Computed values

Crystal; Symmetry; Case; Method; Result; measured
LiAsO3; R3c; -; HSE06; "calculated smallest direct gap 3.63 eV; calculated SOC-corrected band gap 3.53 eV; calculated density 5.13 g/cm^3; formation energy ΔEcp relative to the most competing phases 161 meV atom⁻¹"; LiAsO3 (C2/c): density = 3.66 g/cm³ (single crystal, pycnometry)
Mn2Fe3Ga3; Pmmm; -; r²SCAN; "calculated density 7.80 g/cm^3; formation energy ΔEcp relative to the most competing phases 48 meV atom⁻¹; energy of cohesion 3.75 eV/atom; D(EF) 0.52 per eV per atom"; -
B20 RuGe; P213; -; r²SCAN; heat of formation -0.27 eV/atom; -
AuBe5-type ZrNi5; -; -; r²SCAN; "highest magnetic moment on any atom 0.70 Bohr magnetons; saturation magnetic polarisation Js 0.25 T; abs(P(EF)) 61 %; energy gain of the FM state over the most stable alternative spin configuration 63 meV per magnetic atom"; -
SmMn2Si2; I4/mmm; -; r²SCAN; heat of formation -0.63 eV/atom; -
BaGeTeO6; P312; (11-22) surface, on: cation; r²SCAN; "energy of adsorption of H2O at a metal or metalloid ion site -0.83 eV; energy of adsorption of NH3 at a metal or metalloid ion site -1.08 eV; relative energy of adsorption ΔEad(H2O) − ΔEad(NH3) at a surface metal or metalloid ion 0.25 eV"; -
Na2UO2(BO3); Cmcm; -; HSE06; calculated energy band gap 3.57 eV; -
BiGaTeO6; P312; -; r²SCAN; heat of formation -1.49 eV/atom; -
BaTaO2N; P4/mmm; -; r²SCAN; average volume per atom 13.8 Å^3/atom; -
TaNb2Re; Immm; -; r²SCAN; "calculated density 13.50 g/cm^3; formation energy ΔEcp relative to the most competing phases -1 meV atom⁻¹; energy of cohesion 7.30 eV/atom; D(EF) 0.59 per eV per atom"; -
spinel CuInSnS4; Imma; -; DD-r²SCANH with spin-orbit coupling; calculated energy band gap 1.32 eV; CuInSnS4 (alloy, Fd-3m): band gap = 1.58 eV (80 K, photoluminescence)
Cu3Nb2O8; P-1; -; PBEsol; heat of formation -1.67 eV/atom; -